First-principles data

According to r2SCAN, antifluorite Rh2P has a calculated band-gap energy of 0.00 eV. In the lab, it shows a band gap of 0 eV (C1, a metal, no gap).
At the HSE06 level, tetragonal Mg2Si3Te4S4 (#121) shows a calculated band-gap energy of 2.81 eV.
At the r2SCAN level, LaHf4Mo2 (C2/m) shows a calculated band-gap energy of 0.00 eV.
At the r2SCAN+rVV10 level, triclinic Bi4Zn3NiSc (#1) shows a calculated band-gap energy of 0.00 eV.
According to HSE06, monoclinic GeBO3 (#8) has a calculated band-gap energy of 6.37 eV.
At the r2SCAN level, ZrFeP (P-62m) shows a calculated band-gap energy of 0.00 eV.
According to HSE06, hexagonal Mo3InS3 (#176) has a calculated band-gap energy of 0.00 eV.
At the r2SCAN level, monoclinic Sn7Ge3 (#4) shows a calculated band-gap energy of 0.00 eV.
At the HSE06 level, cubic double perovskite MoCaBa2O6 shows a calculated band-gap energy of 3.46 eV.
According to HSE06 with spin-orbit coupling, monoclinic NbKAs2 (#15) has a calculated band-gap energy of 0.40 eV.
At the HSE06 level, triclinic K8SrCaW4ReO24As (#1) shows a calculated band-gap energy of 3.99 eV.
According to r2SCAN, VMn3Pd2 (Cmmm) has a calculated band-gap energy of 0.00 eV.
According to HSE06, tetragonal AlLiO2 (#122) has a calculated band-gap energy of 6.97 eV.
At the r2SCAN+U+rVV10 level, orthorhombic CoSbO3 (#57) shows a calculated band-gap energy of 2.68 eV.
According to r2SCAN+rVV10, monoclinic HfO7N2 (#15) has a calculated band-gap energy of 3.80 eV.
According to HSE06, orthorhombic Al2ZnSe4 (#74) has a calculated band-gap energy of 0.46 eV. Experimentally, Al2ZnSe4 (I-4) has a band gap of 3.52 eV (13 K, optical energy gap).
According to r2SCAN+U, monoclinic Mn3SrO4 (#8) has a calculated band-gap energy of 1.57 eV.
At the r2SCAN level, orthorhombic Sr2Ta2O13S2 (#64) shows a calculated band-gap energy of 3.50 eV.
According to r2SCAN+rVV10, monoclinic SnGeS3 (#11) has a calculated band-gap energy of 1.18 eV. In the lab, SnGeS3 (monoclinic) shows a band gap of 2.23 eV.
At the r2SCAN level, Mn3Co2Ge5 (P3m1) shows a calculated band-gap energy of 0.00 eV.
At the HSE06 level, tobermorite (Ca5Si6O17·5H2O) (#8) shows a calculated band-gap energy of 6.23 eV.
According to HSE06, monoclinic Pd3HgTe4 (#12) has a calculated band-gap energy of 0.00 eV.
According to r2SCAN, orthorhombic NiVB (#63) has a calculated band-gap energy of 0.00 eV.
According to r2SCAN, orthorhombic AlCaSbO4 (#62) has a calculated band-gap energy of 3.13 eV.
According to r2SCANh, rhombohedral Ga2K2Te3 (#155) has a calculated band-gap energy of 1.97 eV.
According to HSE06, monoclinic Hf2Sr2S7 (#12) has a calculated band-gap energy of 0.74 eV.
According to r2SCAN+rVV10, monoclinic NbLaS4 (#14) has a calculated band-gap energy of 1.17 eV.
At the r2SCAN level, triclinic Ge3WN4 (#1) shows a calculated band-gap energy of 0.00 eV.
According to r2SCAN+U, BaNi2Cl6 (Pbcn) has a calculated band-gap energy of 3.04 eV.
According to r2SCAN+U, monoclinic CoSrO2F (#11) (without spin polarization) has a calculated band-gap energy of 0.88 eV.
According to r2SCANh, tetragonal TcVO4 (#109) has a calculated band-gap energy of 1.09 eV.
At the r2SCAN level, monoclinic SnAu2 (#12) (without spin polarization) shows a calculated band-gap energy of 0.00 eV.